DFT results

LiCu2Si (Fm-3m) / r2SCAN / lattice constant a: 5.702 Å [expt.: a = 5.776 Å (diffraction)]
GdPdCd (P-62m) / HSE06 / net spin moment: 2.54 μ_B/atom [expt.: saturation moment per atom = 2.433 μB (4.2 K, magnetization at 5 T)]
Sc4Pt2PdAg (R-3m, No. 166), neutral Pt on the Sc site (Pt_Sc) (14-fold site), 32-atom cell, μi = μi(pure element) / r2SCAN+rVV10 / E_form: 0.31 eV
Sr2Pd4CuGe3 (P-4m2), neutral Pd vacancy (site 2 of 3), 30-atom cell / HSE06 / density of states within about 0.4 eV of the Fermi energy: 0.430 states/eV per atom
Ru2RhCoAl4 (R3m), Cu substituting for Ru (8-fold site), 1 in 8 / r2SCAN (remark: doubtful) / net spin magnetization integrated over the cell: 1.101 Bohr magnetons
Ti5In (Amm2), (010) surface, 5.9 Å film / r2SCAN / theoretical energy band gap: 0.00 eV
Mg2Rh6C (111) (Fm-3m, No. 225), 4.5 Å thick layer / HSE06 (remark: doubtful: it includes the strain energy of another functional's geometry) / surface energy σ: 2.04 J/m2
brownmillerite Ca2MnAlO5 / PBEsol+DMFT / largest screened d-shell local moment in the paramagnetic phase: 3.872 Bohr magnetons / largest instantaneous d-electron local moment: 3.956 Bohr magnetons